{"compound": "AlPaTiO6", "space_group": "P312", "method": "DFT-r2SCAN", "atomic volume [Å^3/atom]": 11}
{"compound": "Li2TlLuO4", "space_group": "I-4m2", "method": "DFT-r2SCAN", "atomic volume [Å^3/atom]": 12}
{"compound": "CdGa2Ge2Te2Br2", "space_group": "P-3m1", "method": "r2SCAN+D4", "atomic volume [Å^3/atom]": 28}
{"compound": "CaB2O4(I)", "method": "r2SCAN+rVV10", "atomic volume [Å^3/atom]": 11, "experiment": "volume 10.98 Å³/atom (diffraction)"}
{"compound": "Dy2InGe2", "space_group": "P4/mbm", "method": "DFT-r2SCAN", "atomic volume [Å^3/atom]": 23, "experiment": "volume 22.20 Å³/atom (120 K, diffraction)"}
{"compound": "LuCuAs2", "space_group": "P4/nmm", "method": "DFT-r2SCAN", "atomic volume [Å^3/atom]": 18}
{"compound": "Ba4N2HCl", "space_group": "R-3m", "method": "r2SCAN+rVV10", "atomic volume [Å^3/atom]": 25}
{"compound": "BaHgSbH", "space_group": "P4/nmm", "method": "r2SCAN+rVV10", "atomic volume [Å^3/atom]": 25}
{"compound": "La2SnPo", "space_group": "R-3m", "system": "no spin", "method": "DFT-r2SCAN", "atomic volume [Å^3/atom]": 37}
{"compound": "Cr2Se3", "space_group": "R-3c", "method": "r2SCAN+rVV10", "atomic volume [Å^3/atom]": 20, "experiment": "Cr2Se3 (R-3): volume 19.49 Å³/atom (diffraction)"}
{"compound": "NbAsO4", "space_group": "C2/c", "method": "DFT-r2SCAN", "atomic volume [Å^3/atom]": 13}
{"compound": "CsInSiS4", "space_group": "I-4", "method": "r2SCAN+rVV10", "atomic volume [Å^3/atom]": 29}
{"compound": "LiSr2CoH6", "space_group": "Fm-3m", "method": "r2SCAN+rVV10", "atomic volume [Å^3/atom]": 10}
{"compound": "ZrSeS2", "space_group": "P21/m", "method": "r2SCAN+rVV10", "atomic volume [Å^3/atom]": 22}
{"compound": "ScAlSi", "space_group": "Cmcm", "method": "DFT-r2SCAN", "atomic volume [Å^3/atom]": 17}
{"compound": "LaOsPO", "space_group": "P4/nmm", "method": "DFT-r2SCAN", "atomic volume [Å^3/atom]": 17}
{"compound": "Ca3In", "space_group": "Fm-3m", "method": "DFT-r2SCAN", "atomic volume [Å^3/atom]": 32}
{"compound": "LiFe2Al3", "space_group": "Pmmm", "method": "DFT-r2SCAN", "atomic volume [Å^3/atom]": 13}
{"compound": "hexagonal LaBr3", "method": "r2SCAN+rVV10", "atomic volume [Å^3/atom]": 31, "experiment": "volume 30.98 Å³/atom (diffraction)"}
{"compound": "CsLiHfS3", "space_group": "Cmcm", "method": "DFT-r2SCAN", "atomic volume [Å^3/atom]": 24}
{"compound": "LaFeN2", "space_group": "P3121", "method": "DFT-r2SCAN", "atomic volume [Å^3/atom]": 15}
{"compound": "CaZnGa", "space_group": "P-6m2", "method": "DFT-r2SCAN", "atomic volume [Å^3/atom]": 21}
{"compound": "LaMo2B6", "space_group": "Immm", "method": "DFT-r2SCAN", "atomic volume [Å^3/atom]": 11}
{"compound": "BaMg3Te", "space_group": "P-6m2", "method": "DFT-PBEsol", "atomic volume [Å^3/atom]": 32}